Calculated properties

Calculations on Cs2Bi2O5 (P1) with HSE06 yield a V/N of 23.6 Å^3/atom. With r2SCANh, we obtain for strontium thulium bismuth oxide (Sr$_2$TmBiO$_6$) (P2$_1$/c, monoclinic) a V/N of 14.4 Å^3/atom. Experiment gives Fe2As (P4/nmm) a volume of 13.10 Å³/atom (diffraction). With r²SCAN, we obtain for Fe$_2$As (diiron arsenide) (P4/nmm, tetragonal) a V/N of 14.0 Å^3/atom. With r²SCAN, we obtain for Sc6ReO12 (R-3) a V/N of 11.3 Å^3/atom. With HSE06+D3, we obtain for CdSb$_4$Te$_7$ (P$\bar{3}$m1, trigonal) a V/N of 29.7 Å^3/atom. Calculations on the Dy-Al compound Dy$_3$Al$_4$ (Immm, orthorhombic) with r²SCAN yield a V/N of 22.7 Å^3/atom. Calculations on Cu$_2$S$_2$Se$_2$SiZn (C2, monoclinic) with r²SCAN yield a V/N of 19.5 Å^3/atom. With r²SCAN, we obtain for niobium nickel silicide (Nb$_4$Ni$_4$Si$_7$) (I4/mmm, tetragonal) a V/N of 13.1 Å^3/atom. Calculations on hafnium ruthenium phosphide (HfRu$_6$P$_4$) (P$\bar{6}$m2, hexagonal) with r²SCAN yield a V/N of 13.6 Å^3/atom. Calculations on terbium thorium nitride (Tb$_3$ThN$_4$) (Cmmm, orthorhombic) with r²SCAN yield a V/N of 15.6 Å^3/atom. Calculations on Al2Si2O7 (C2/c) with r²SCAN yield a V/N of 10.5 Å^3/atom. With r²SCAN, we obtain for magnesium nickel germanide (Mg$_2$Ni$_2$Ge) (C2/c, monoclinic) a V/N of 15.1 Å^3/atom.